How well do first-principles methods describe RhP3 (Im-3)?

Lattice constant a. Calculations give 8.027 Å with r2SCAN. In the lab it is 7.995 Å.

Density. Calculations give 5.03 g/cm³ with r2SCAN and 4.97 g/cm³ with PBE. Experiment gives 5.05 g/cm³ (skutterudite, 298 K, X-ray density), 5.16 g/cm³ (CoAs3 type) and 5.087 g/cm³ (x-ray).